First-principles data

[PBEsol] HfSc3 [P-6m2]: density = 5.666 g/cm^3, mean nearest-neighbor separation = 3.121 angstrom, a-axis lattice constant = 3.235 angstrom, cell length c = 10.13 angstrom, ⟨d⟩ from the Sc site to its 12 NNs = 3.200 angstrom
[PBEsol] BaSnZr2O6 [I-42m, tetragonal] (remark: doubtful): me* = 0.55 mₑ
[HSE06@PBE] LiPb2ReO6 [Fm-3m, cubic]: calculated lowest direct band-gap energy E_dir = 3.073 eV
[r2SCAN] YCu2Er [Fm-3m]: K0 = 74 GPa
[vdW-DF-cx] Cr3Fe3Sn2 [P-6m2], -1% uniaxial strain along [0001]: magnetization M = 0.87 μB per atom
[SevenNet-l3i5 (machine-learned potential)] MgSc6HfO12 [C2, monoclinic]: volume per atom = 14.2 Å³ per atom
[PBE] Mn2SnMoO7 [Cm, monoclinic], +2% biaxial strain in the (001) plane: magnetization M = 0.91 μB per atom
[PBE+U] Eu4RuRh6Si6 [Im-3m, cubic]: ΔHf = -0.60 eV/atom
[PBEsol] Ag3AuIn4N4I4 [C2, monoclinic], +2.4% uniaxial strain along [010], other dimensions held: strain energy = 2.965 meV atom⁻¹, uniaxial tensile stress (negative in compression) = 1.589 GPa
[PBE] rubidium aluminate [Fd-3m, cubic]: calculated energy band gap = 3.36 eV
[PET-MAD-S 1.6 (machine-learned potential)] spinel FeNi2S4, -1% biaxial strain in the (110) plane: volume per atom = 14.3 Å³ per atom; vs measured: unstrained FeNi2S4 (Fd-3m): volume = 15.14 Å³/atom (diffraction)
[PET-OMat-S (machine-learned potential)] NaSb [P4/mmm], +2% biaxial strain in the (001) plane: lowest Γ-point phonon frequency excluding acoustic modes (imaginary reported as negative) = 104.3 cm-1
[r2SCAN] B2 CoGa [Pm-3m], -4.5% biaxial strain in the (001) plane, other dimensions held: D(E) averaged from about 0.2 eV below to about 0.2 eV above EF = 0.472 states/eV per atom, average Fermi velocity = 3.240 10⁵ m/s, strain energy = 72.85 meV atom⁻¹, mean biaxial stress (tension positive) = -24.35 GPa
[PBE] Mn4Ir3RhSi4 [Pm, monoclinic], -1.6% uniaxial strain along [010]: volume per atom = 13.9 Å³ per atom
[PBEsol] WMo [Cmmm, orthorhombic], -1% biaxial strain in the (001) plane: strain energy = 4.706 meV atom⁻¹, mean biaxial stress (tension positive) = -5.013 GPa
[PBEsol] SrMgCuP2 [P3m1, trigonal]: volume per atom = 20.5 Å³ per atom